First-principles data

formula, space group, system, theory, remark, result, experiment
platinum diselenide, -, 2D sheet, PBE, -, IP 5.73 eV, -
BAlP2, P-4m2, -, PBE, -, "theoretical density 2.586 g/cc; mean NN distance 2.126 angstrom; cell parameter a 3.497 angstrom; unit cell dimension c 5.238 angstrom; ⟨d_NN⟩ (P site, 4-fold coordination) 2.192 angstrom", -
Al2TaNbO8, Cm, -3% biaxial strain in the (001) plane, PBE, doubtful, electron effective mass m* 3.40 m₀, -
Ge2Bi2Te5, Cm, -, PBE, -, cell parameter a 13.83 angstrom; cell parameter along the b axis 6.197 angstrom; unit cell dimension c 9.762 angstrom; theoretical density 6.607 g/cc; mean NN distance 2.877 angstrom; angle between the a and c axes of the conventional cell 133.8 degrees, "Ge2Bi2Te5 (trigonal, P-3m1): density = 7.17 g/cm³ (293 K, from X-ray cell)"
C15 Zn2Zr, Fd-3m, P = 2.5 GPa, PBEsol, without LO-TO splitting, top zone-centre optical mode 286 cm^-1, -
PtCoFe2, Immm, -, r2SCAN+rVV10, -, density of states N(E) averaged over approximately E_F ± 0.2 eV 0.598 states/eV per atom; ⟨v_F⟩ 4.191 10⁵ m/s; spin polarisation in the vicinity of the Fermi level -60.29 %; largest atomic spin magnetic moment 3.036 Bohr magnetons, -
W2MoO9, Cmmm, +3.6% biaxial strain in the (001) plane, PBE0@PBE, -, theoretical E_g (direct) 2.858 eV, -
TiKOSe, Pmm2, -1.5% biaxial strain parallel to (100), PBEsol, -, d_max from O to its first coordination shell 1.914 angstrom; strain component in the direction normal to (100) 0.890 %, -
Hg3Cd3S5Se, Cm, -, PET-OMat-S (machine-learned potential), without LO-TO splitting, top zone-centre optical mode 269 cm^-1, -
Sn3Ga4Ge, I-42m, -, RPBE, doubtful, density of states N(E) averaged over approximately E_F ± 0.2 eV 0.438 states/eV per atom, -
pyrochlore Mn2Y2O7, -, -, PET-OMat-S+D3(BJ) (machine-learned potential), -, atomic volume 11.3 Å^3/atom, "volume = 11.06 Å³/atom (298 K, diffraction)"
fcc iron, -, -, PBE, not the ground state, magnetic moment per atom 1.04 μB per atom, "Fe (fcc, Fm-3m): saturation moment per atom = 2.5 μB (film, metastable fcc, epitaxial, high-spin, lattice constant 3.65 A)"